DFT results

formula	symmetry	case	functional	result	measured
SrBaHfVO6	F-43m	-	DFT-LDA	density of states N(E) averaged over approximately E$_F$ ± 0.2 eV 0.358 states/eV per atom; spin polarization near the Fermi level 82.90 %; maximum local spin moment 0.713 μ_B	-
Mn$_6$Ge$_2$P	P$\bar{6}$2m	treated as non-magnetic	DFT (PBEsol)	computed electronic band gap 0.0 eV	-
CaRu2BPb2	P4/mmm	-	DFT (PBEsol)	density of states N(E) averaged over approximately E$_F$ ± 0.2 eV 0.351 states/eV per atom; Hill shear modulus 46.88 GPa; VRH-averaged elastic modulus E 122.2 GPa; elastic stiffness coefficient c$_{11}$ 253.1 GPa; elastic stiffness coefficient c$_{12}$ 64.25 GPa; elastic stiffness coefficient c$_{13}$ 57.31 GPa	-
C6N4	P21/c	-0.8% biaxial strain in the (010) plane	r²SCAN+D3(BJ)	cell length a 6.799 Å; lattice parameter b 6.016 Å; unit cell dimension c 9.308 Å; ρ$_{calc}$ 1.448 g/cc; average nearest-neighbor distance ⟨d$_{NN}$⟩ 1.200 Å; shortest C nearest-neighbour distance 1.158 Å	C6N4 (P21/c): b = 6.214 Å (295 K, diffraction, on the paper's own axes)